MoSeTe, Bi$_{\mathrm{Te}}$ in a sheet, sublattice concentration 1/12 | r2SCAN meta-GGA | ionization potential (IP) 5.05 eV
Fe-Pd-Cu compound FePd$_{5}$Cu$_{6}$ [Immm, no. 71] | MACE-MPA-0 (machine-learned potential) | bulk modulus K 142 GPa
Sc2CSe [R3m], (11-20) surface, 5.6 Å film | GGA-PBEsol | surface energy 0.82 J m-2
Hf-Co-Al compound HfCoAl$_{2}$ [Cmcm, no. 63] | r2SCAN meta-GGA | ΔH$_{f}$ -0.53 eV per atom
Rh-Ni compound RhNi [I4$_{1}$/amd, no. 141], (100) facet, 9.0 Å thick film | DFT-LDA | WF 5.42 eV
potassium indium selenide KInSe [Cmcm, no. 63] | r2SCAN meta-GGA | cell volume per atom 31.5 Å³ per atom
Ba2HfSe4 [I4/mmm], (100) surface, 7.7 Å film | HISS | electron affinity 3.02 eV
Sr$_{4}$Cu$_{4}$ScAl$_{3}$N$_{4}$ [I4mm, no. 107] | GGA-PBEsol | bulk modulus K 78 GPa
(010) Ti$_{2}$Nb$_{2}$CN$_{3}$ surface [C2/m, no. 12], 7.6 Å thick film | PET-OMat-S (machine-learned potential) | surface energy 2.49 J m-2
CoTeI [P21/m], sheet, 2 layers | DFT-LDA | electron affinity 4.52 eV
La2AuIn8 [P4/mmm], Pt substituting for Au, 1 in 4 | GGA-PBEsol | DOS within ~0.4 eV of E$_{F}$ 0.442 states/eV per atom
titanium palladium indium antimonide Ti$_{2}$Pd$_{2}$InSb [Fdd2, no. 43], neutral V$_{\mathrm{Ti}}$, supercell of 24 atoms | r2SCAN meta-GGA | mean outward relaxation of the nearest neighbours around the defect 0.125 Å | maximum host-atom displacement Δr$_{max}$ 0.181 Å
YbRh2 [Fd-3m], neutral Rh vacancy, 24-atom cell | r2SCAN meta-GGA (remark: 4f moments left out) | DOS within ~0.4 eV of E$_{F}$ 0.825 states/eV per atom | spin polarization near the Fermi level -3.17 % | highest spin magnetic moment among all atomic sites 0.056 μ_B
Mg-Ti-Pd compound MgTiPd [P4/nmm, no. 129], Nb$_{\mathrm{Ti}}$, sublattice concentration 1/8 | r2SCAN meta-GGA | lattice parameter a 3.167 Å | lattice parameter c 10.08 Å | average of the 14 shortest interatomic distances from the doping site 2.949 Å | lattice volume change on a per-atom basis 0.501 %
Rh2O3(II)-type alumina, vanadium replacing aluminum, sublattice concentration 1/16 | r2SCAN+D3(BJ) (remark: doubtful) | calculated largest spacing between adjacent energy levels near the Fermi level 2.312 eV [experimental value: undoped Al2O3 (R-3c): band gap 9.0 eV]
samarium cobalt germanide SmCoGe, thin film exposing the (100) face, with a thickness of about 11 Å | GGA-PBEsol | magnetic moment 1.80 Bohr magnetons per atom
rubidium indium iodide RbIn$_{4}$I$_{5}$, thin film exposing the (100) face, ~11 Å thick ({310} of the parent cubic lattice), outermost In replaced by Au | r2SCAN meta-GGA | ionization potential (IP) 5.08 eV
cesium potassium cadmium fluoride Cs$_{2}$KCdF$_{6}$ [C2/m, no. 12], neutral K$_{\mathrm{Cs}}$, supercell of 30 atoms | GGA-PBEsol | mean outward relaxation of the nearest neighbours around the defect -0.042 Å | maximum host-atom displacement Δr$_{max}$ 0.446 Å
Sn$_{4}$S$_{3}$SeTe$_{4}$ [P3m1, no. 156] | HSE06+D3(BJ) | DOS within ~0.4 eV of E$_{F}$ 0.160 states/eV per atom
hafnium tantalum carbide HfTa$_{5}$C$_{6}$ [P$\bar{3}$m1, no. 164], Zr$_{\mathrm{Hf}}$, sublattice concentration 1/4 | PET-OMAD-S (machine-learned potential) | ΔE$_{sub}$ 0.10 eV
molybdenum chromium ruthenium nitride Mo$_{2}$CrRuN$_{4}$ [P3m1, no. 156], (11$\bar{2}$0) facet, 7.0 Å thick film | r2SCAN meta-GGA | average distance from each atom to its closest neighbor 1.987 Å | slab thickness between the outermost nuclei 5.867 Å | shortest interatomic distance 1.858 Å
lanthanum lutetium scandium oxide La$_{2}$LuScO$_{6}$ [P3m1, no. 156], (11$\bar{2}$0) facet, 3.7 Å thick film | HSE06 hybrid DFT | calculated minimum vertical band gap 3.806 eV
strontium gold phosphide Sr$_{8}$AuP$_{5}$ [I$\bar{4}$, no. 82], As$_{\mathrm{P}}$ (site 2 of 2), sublattice concentration 1/10 | r2SCAN meta-GGA | lattice parameter a 9.366 Å | lattice parameter c 9.270 Å | average of the 8 shortest interatomic distances from the doping site 3.248 Å | lattice volume change on a per-atom basis 0.633 %
γ2-Mn5Al8 [R3m], Hg substituting for Al (next to 8 Al and 3 Mn), 1 in 16 | HSEsol | DOS within ~0.4 eV of E$_{F}$ 0.383 states/eV per atom | spin polarization near the Fermi level -18.46 % | total spin magnetic moment of the cell 34.93 μ_B | highest spin magnetic moment among all atomic sites 3.862 μ_B